- L12 FePd3 (Pm-3m): MACE-MPA-0 (machine-learned potential) (remark: without LO-TO splitting) top optical phonon 207 cm⁻¹
- LiZnSBr (P3m1): GGA-PBEsol (remark: without LO-TO splitting) top optical phonon 404 cm⁻¹
- 3R-tantalum disulfide (R3m): optB88-vdW (remark: without LO-TO splitting) top optical phonon 398 cm⁻¹ [experiment: TaS2 (2H, P63/mmc): highest zone-centre phonon = 404 cm⁻¹ (single crystal, 300 K, Raman spectroscopy)]
- CdY4Se7 (Cm), on the lattice of MgY4Se7: GGA-PBEsol (remark: without LO-TO splitting) top optical phonon 230 cm⁻¹
- KLaTi2O6 (C2/m), uniaxially strained by +2% along [010]: r²SCAN+D3(BJ)-ATM (remark: without LO-TO splitting) top optical phonon 843 cm⁻¹
- ordered In0.5Ga0.5Te (I4/mcm), uniaxially strained by -1% along [100]: r2SCAN meta-GGA (remark: doubtful: differences from other cells or methods may come from unequal k-meshes, smearings or other settings; without LO-TO splitting) top optical phonon 229 cm⁻¹
- In2Se (indium(I) selenide) (C2/m): PET-OMat-S (machine-learned potential) (remark: without LO-TO splitting) top optical phonon 116 cm⁻¹
- Co2FeAl (Fm-3m), uniaxially strained by -3.6% along [001], zero transverse strain: HSE06 hybrid DFT (remark: without LO-TO splitting) top optical phonon 378 cm⁻¹
- NbPd2Al (P4/mmm), at 2 GPa: r2SCAN meta-GGA (remark: without LO-TO splitting) top optical phonon 319 cm⁻¹
- Mg2NiN2 (C2/m), (001) in-plane biaxial strain of +3%, no out-of-plane cell relaxation: PET-MAD-S 1.6 (machine-learned potential) (remark: without LO-TO splitting) top optical phonon 693 cm⁻¹
- Ba2VO4 (I4/mmm), +3% biaxial strain in the (100) plane, other dimensions held: MACE-MPA-0 (machine-learned potential) (remark: without LO-TO splitting) top optical phonon 465 cm⁻¹
- MoAu2 (Fd-3m): PET-OMat-S (machine-learned potential) (remark: without LO-TO splitting) top optical phonon 272 cm⁻¹
- WMoIrPt (Pmmm): GGA-PBEsol (remark: without LO-TO splitting) top optical phonon 190 cm⁻¹
- Be3Cu5S6Se2 (P3m1): GGA-PBEsol (remark: without LO-TO splitting) top optical phonon 564 cm⁻¹
- Mo5RuPtAl (Pmm2): PET-OMat-S (machine-learned potential) (remark: without LO-TO splitting) top optical phonon 350 cm⁻¹
- CdSn (Pm-3m): DFT-LDA (remark: without LO-TO splitting) top optical phonon 88 cm⁻¹
- SnTaGe2 (Pmc21): GGA-PBEsol (remark: without LO-TO splitting) top optical phonon 235 cm⁻¹
- Rh2ZnSi (P4/mmm): MACE-MPA-0 (machine-learned potential) (remark: without LO-TO splitting) top optical phonon 334 cm⁻¹
- Hg4SiGe3Te4 (P3m1): GGA-PBEsol (remark: without LO-TO splitting) top optical phonon 227 cm⁻¹
- YAu4CuGa2 (P4/mmm): GGA-PBEsol (remark: without LO-TO splitting) top optical phonon 177 cm⁻¹
- MnCo3Ga4 (P4/mmm): MACE-MPA-0 (machine-learned potential) (remark: without LO-TO splitting) top optical phonon 226 cm⁻¹
- LaZrCo2Ge2 (P-3m1): MACE-MPA-0 (machine-learned potential) (remark: without LO-TO splitting) top optical phonon 203 cm⁻¹
- rhombohedral bismuth telluride (R-3m), uniaxially strained by -3.6% along [1-100]: HSE06+D3 (remark: without LO-TO splitting) top optical phonon 152 cm⁻¹ [experiment: unstrained Bi2Te3 (rhombohedral, R-3m): highest zone-centre phonon = 133 cm⁻¹ (300 K, Raman)]
- CdO (cadmium oxide) (Fm-3m), +2.4% (001) biaxial strain: PBEsol+D3(BJ) (remark: without LO-TO splitting) top optical phonon 337 cm⁻¹ [experiment: unstrained CdO (rocksalt, Fm-3m): highest zone-centre phonon = 262 cm⁻¹ (infrared measurements)]